Computed values

| Compound | Symmetry | Case | experiment | Theory | Result |
|---|---|---|---|---|---|
| monoclinic LuCd4O10B3 | Cm | - | - | revPBE+D3 | energy of formation -1.96 eV/atom |
| monoclinic In2Li2GeS6 | Cc | - | - | PBE | energy of formation -0.77 eV/atom |
| half-Heusler NiTiSb | - | - | volume 16.92 Å³/atom (diffraction) | vdW-DF-cx | volume 17.0 Å³/atom |
| hexagonal chromium gallium carbide | P63/mmc | - | a = 2.88, c = 12.61 Å | PBE | lattice constant a 2.877 Å; lattice constant c 12.523 Å |
| zinc-blende ZnTe | - | lattice parameters and atomic positions from r2SCAN+rVV10 | band gap 2.26 eV (298 K) | HSE06 with spin-orbit coupling | computed least direct gap 2.01 eV |
| BaFeSi4O10 | P4/ncc | - | a = 7.495, c = 16.05 Å (gillespite, X-ray diffraction) | optB88-vdW | lattice constant a 7.563 Å; lattice constant c 16.228 Å |
| orthorhombic ScGdS3 | Pnma | - | - | revPBE+D3 | spin moment of Gd 6.88 μB |
| Y2C electride | R-3m | - | volume 22.71 Å³/atom (diffraction) | PET-OMat (a learned potential that was trained on PBE), at its own relaxed structure and not DFT's | volume 22.9 Å³/atom |
| B2 AlIr | - | - | formation enthalpy -185 kJ/mol (give or take 0.018, by direct synthesis calorimetry) | PET-MAD (a learned potential that was trained on r2SCAN), at its own relaxed structure and not DFT's | energy of formation -1.04 eV/atom |
| cubic lanthanum oxide | Ia-3 | - | La2O3 (hexagonal, P-3m1): formation enthalpy -428.7 kcal/mol (298.15 K) | vdW-DF3-opt2 | energy of formation -3.61 eV/atom |
| tetragonal thallium selenoiodide | P4/mnc | - | a = 9.18, c = 9.68 Å | rev-vdW-DF2 | lattice constant a 9.202 Å; lattice constant c 9.737 Å |
| hexagonal In2SrAs2 | P63/mmc | - | a = 4.222, c = 18.11 Å (hexagonal EuIn2P2 type, single crystal, 200 K, single-crystal X-ray diffraction) | optB86b-vdW | lattice constant a 4.261 Å; lattice constant c 18.106 Å |